Computed values

Calculations on the (11-20) surface of HfTaCN [R-3m] (4.8 Å film) with HSE06 yield a work function of 3.6 eV. Calculations on WNb [P4/nmm] with MACE-MPA-0 (machine-learned potential) yield an energy of formation of -0.1 eV/atom. With r²SCAN, we obtain for the (110) surface plane of Mo₁₃V₂ [P-1] (8.3-Å-thick slab) a density of states within about 0.2 eV of the Fermi level of 0.819 states/eV per atom. Calculations on the (100) surface of In5P4As [I-4] (4.7 Å film) with GGA-PBEsol yield a theoretical band gap of 0.0 eV. With GGA-PBEsol, we obtain for a magnesium substitutional on titanium (10-fold site) in Co₅Ti₃ [Cmmm] (1 of 12 replaced) a density of states within about 0.4 eV of the Fermi level of 0.855 states/eV per atom, a spin polarisation near the Fermi level of -18.24 %, a net spin moment of the cell of 3.678 μB and a largest spin moment on one atom of 0.750 μB. With r²SCAN, we obtain for WV₆Ge [Pm-3] a lattice constant a of 4.787 Å. With HSE06, we obtain for the (110) surface plane of Au₄PtY₅ [P4/mmm] (7.5-Å-thick slab) a theoretical band gap of 0.0 eV. With r2SCAN+D3(BJ), we obtain for the (010) surface plane of AlInBSb₃ [Imm2] (6.2-Å-thick slab) a theoretical band gap of 0.0 eV. Calculations on GaLa₃Si [P2₁/m] with r²SCAN yield a theoretical band gap of 0.0 eV. With r2SCAN+SOC, we obtain for the (001) surface plane of GaPdY [Pnma] (11.3-Å-thick slab) (remark: doubtful: it includes the strain energy of another functional's geometry) a surface energy of 1.6 J/m2. Calculations on the (110) surface of SrLa4Se5 [I4/mmm] (12.1 Å film) with HSEsol yield a work function of 2.4 eV. Calculations on the (100) surface of BaPt2Ga2 [P4/nmm] (6.7 Å film) with GGA-PBEsol yield a work function of 3.5 eV. Calculations on a sheet of ZrF4 [Ccce] (1 layer) with r2SCAN+D3(BJ) yield a mean electron mass of 2.54 m_e. With r²SCAN, we obtain for a neutral N vacancy (site 1 of 6) in Zr2TiNb3N6 [P3m1] (48-atom cell) a mean outward shift of the defect site's first shell of neighbours of 0.013 Å and a largest shift of a host atom of 0.044 Å. As measured, MoWS2Se2 (alloy, P63/mmc) has an optical gap of 1.74 eV (nanostructure, UV-Vis absorbance). With HSE06, we obtain for a tantalum substitutional on tungsten in MoWS₂Se₂ [Pmn2₁] (1 of 4 replaced) a theoretical widest gap near the Fermi level of 0.726 eV and a theoretical gap between filled and empty levels of 0.000 eV. With HSE06, we obtain for a palladium substitutional on germanium in chalcopyrite magnesium germanium arsenide (1 of 8 replaced) a theoretical widest gap near the Fermi level of 0.605 eV and a theoretical gap between filled and empty levels of 0.000 eV.